Within HSE06 hybrid DFT, triclinic BiNbO₄ is found to have a theoretical Eg^dir of 3.97 eV, a density of 7.34 g/cm3 and a decomposition energy (negative if stable) of 10 meV per atom. Experimentally, it has an optical gap of 3.36 eV (at an unstated temperature, by diffuse reflectance, on a polycrystal). Experimentally, BiNbO4 (phase not stated) has a density of 7.297 g/cm³ (from XRD lattice parameters).
A Ni_{Zr} center in polar orthorhombic ZrO₂ was studied in the study of a defect (r2SCAN, against HSE06's band edges), where its defect formation energy (DFE) with EF at the center of the band gap, under defect-favoring growth conditions equals 0.68 eV.